With GGA-PBE, we obtain for PtTiN2 in R-3m an atomic volume of 10.7 Å3/atom. Calculations on SrCo2O3 in Cmmm with GGA-PBE yield an atomic volume of 13.4 Å3/atom. With r²SCAN, we obtain for L12 lanthanum tristannide an atomic volume of 27.5 Å3/atom. Measurements on it find a volume of 27.17 Å³/atom (diffraction). With MACE-MPA-0 (machine-learned potential), we obtain for niobium(V) oxide in Pmmn an atomic volume of 14.7 Å3/atom. As measured, Nb2O5 (C2/c) has a volume of 11.91 Å³/atom (diffraction). Calculations on AlBN2 in P3m1 with r²SCAN+rVV10 yield an atomic volume of 8.2 Å3/atom. Calculations on Ge7Si in Cmm2 (ε_biax = +2% in the (001) plane) with GGA-PBEsol yield an atomic volume of 23.2 Å3/atom. Calculations on Al2SeS in P-6m2 with PBE+D3 yield an atomic volume of 23.4 Å3/atom. With r²SCAN, we obtain for La2ScAlO6 in Fm-3m an atomic volume of 12.0 Å3/atom.